Computed values

Mg2SiGeO6 in Cm, neutral Mg vacancy (6-fold site), 30-atom cell by DFT (PBE) -> average outward breathing displacement of the defect's nearest neighbours 0.021 angstrom, largest displacement of a host atom 0.193 angstrom
beta-CsCl (0 0 1), 6.9 Å thin film by HSE06@PBE -> ionisation energy 6.77 eV; vs measured: CsCl (Pm-3m): ionisation energy = 7.71 eV (photoelectric threshold)
ZnAl2 in P-3m1, under -3% of biaxial strain in the (0001) plane ({111} on the underlying cubic axes) by DFT (LDA) -> near-Fermi-level density of states (DOS, window half-width ≈ 0.4 eV) 0.339 states/eV per atom
cubic SrTiO₃ in Pm3̄m, No. 221, neutral missing Sr atom, 40-site supercell by PBE+U -> calculated largest gap near E_F 2.250 eV, calculated HOMO-LUMO energy gap ΔE_HL 0.000 eV; vs measured: undoped SrTiO3 (Pm-3m): band gap = 3.2 eV (powder, photoelectrochemical photocurrent spectrum)